According to r2SCAN+D4, AsSI (P21/c) has a density of 4.33 g/cm³ and an energy above competing phases of -13 meV/atom. At the r2SCAN, for the best-conducting or the mean polarisation level, tetragonal Ba1 Be2 Si2 (I4/mmm, No. 139) (remark: above a zero of ε1 at 0.72 eV that is too damped to count) shows an energy of the lowest plasmon for the best-conducting or the mean polarisation of 13.27 eV. According to r2SCAN+rVV10, Tl2GeI4 (Pbam) has a shear modulus of 7.8 GPa and a Young's modulus of 20.4 GPa. According to HSE, trigonal Cd1 Ge1 O3 (P-31c, No. 163) has a calculated least direct gap of 3.25 eV, a density of 6.81 g/cm³ and an energy above competing phases of 40 meV/atom. In experiments on Cd1 Ge1 O3 (diopside type, C2/c), the density is 5.7 g/cm³ (direct density measurement). According to HSE, cubic Cs3 F4 Tl1 (Pm-3m, No. 221) has a calculated least direct gap of 5.94 eV. According to r²SCAN, CsKCl2F2 (I4mm) has a magnetic moment of 0.0 μB/atom. According to r²SCAN, tetragonal Cu2 In1 Ti2 (P4/mbm, No. 127) (wavelength: 300, thickness: 10) has a yellowness b* of 4, a chroma C* of 4, a share of sunlight that a flat surface absorbs of 42 %, a transmittance of daylight through a film 10 nm thick of 21 %, a width of the hyperbolic range of photon energy of 0.01 eV and a contrast of the reflectance between polarisations at 300 nm of 7 points. At the HSE level, rhombohedral Bi2 Cs3 Na3 (R-3m, No. 166) shows a calculated band gap of 0.6 eV. According to r²SCAN, cubic Au1 In1 Mg1 (F-43m, No. 216) has a density of 8.31 g/cm³, an energy above competing phases of -37 meV/atom, a cohesive energy of 2.97 eV/atom and a states at Fermi level of 0.38 per eV per atom. According to r2SCAN+D4, I-Cu2WS4 has a holes' least distance to the next band, among the states near their edge of 0.01 eV, a hole mass in the lightest direction of 1.13 mₑ, a hole mass in the heaviest direction of 2.07 mₑ, a holes' distance to the next band at their edge of 0.06 eV and a mean electron mass within the layers of 1.05 mₑ. At the r2SCAN+rVV10 level, cubic Co1 Cu1 Sc2 (Fm-3m, No. 225) shows a density of 5.46 g/cm³, an energy above competing phases of 39 meV/atom, a cohesive energy of 4.64 eV/atom and a states at Fermi level of 0.52 per eV per atom. At the r2SCAN+rVV10 level, cubic As1 Fr2 I6 Na1 (Fm-3m, No. 225) shows a lowest optical vibration at Γ of 8 cm⁻¹ and a highest vibration at Γ, with the longitudinal shift of 178 cm⁻¹. According to r²SCAN, orthorhombic Mo1 N3 Rb3 (Cmcm, No. 63) has a largest atomic moment of 0.33 μB and a magnetisation of 0.13 T. At the r²SCAN level, NaCa2SbS4 (Fmm2) shows a density of 3.13 g/cm³ and a cohesive energy of 4.08 eV/atom. According to r²SCAN, orthorhombic Mg3 Pt5 (Cmmm, No. 65) has a density of 14.11 g/cm³, an energy above competing phases of 0 meV/atom and a states at Fermi level of 0.48 per eV per atom. At the GGA-PBEsol level, Na2TeO4 (Pbam) shows a calculated band gap of 1.6 eV. According to r²SCAN, trigonal La1 O9 Pa3 (P3m1, No. 156) has a formation energy of -3.9 eV/atom. At the r2SCAN+rVV10 level, triclinic Li1 Se9 W3 (P1, No. 1) shows a magnetic moment of 0.0 μB/atom. According to HSE, monoclinic Ge1 P1 Se1 (C2, No. 5) has a calculated band gap of 2.3 eV. According to r2SCAN+rVV10, monoclinic Hf1 Te3 (P21/m, No. 11) has a formation energy of -0.7 eV/atom. At the r2SCAN+rVV10 level, double perovskite Cs2AgInBr6 (Fm-3m, No. 225) shows a Fröhlich coupling α of the electrons of 1.82, a binding of the electrons' large polaron of 28.5 meV, a Fröhlich coupling α of the holes of 3.76, a binding of the holes' large polaron of 60.6 meV, a static permittivity behind the polarons of 9.1 and a mean energy of the longitudinal polar phonons of 15 meV. According to r2SCAN, of the electrons alone, IBr (Cmcm) has a birefringence of 1.433 and a refractive index of 2.434. At the PBE0 level, tetragonal O5 P1 Ta1 (P4/nmm, No. 129) shows a formation energy of -2.7 eV/atom. According to r2SCAN+rVV10, cubic Cu1 S1 (F-43m, No. 216) has a volume of 17 Å³/atom. Experimentally, Cu1 S1 (P63/mmc) has a volume of 17.04 Å³/atom (diffraction). According to r²SCAN, tetragonal Ge1 Sb1 Sc1 (P4/nmm, No. 129) has a volume of 21 Å³/atom. According to r2SCAN+rVV10, Al2TeS4 (C2/m) (remark: without LO-TO splitting) has a highest zone-center phonon of 542 cm-1. According to PBEsol, at 300 K with vibrations, hexagonal La7 Lu1 (P-6m2, No. 187) has a volume at 300 K with vibrations by PBEsol of 33.27 Å³ per atom. According to r²SCAN, hexagonal Ga1 Li1 Zn1 (P63/mmc, No. 194) has a formation energy of -0.2 eV/atom. According to rev-vdW-DF2, K3H2(OH) (Cm) has a volume of 19 Å³/atom. According to r2SCAN+rVV10, HfBe2 (P6/mmm) has a density of 8.37 g/cm³, an energy above competing phases of 6 meV/atom, a cohesive energy of 5.01 eV/atom and a states at Fermi level of 0.49 per eV per atom. When it is measured, the density is 8.322 g/cm³ (X-ray density). According to GGA-PBEsol, monoclinic MoO3·H2O (C2, No. 5) has a calculated least direct gap of 1.81 eV. According to r2SCAN, of the electrons alone, at long wavelengths, monoclinic O5 Pr4 Se1 (Pm, No. 6) has a refractive index of 2.189 and a birefringence of 0.029.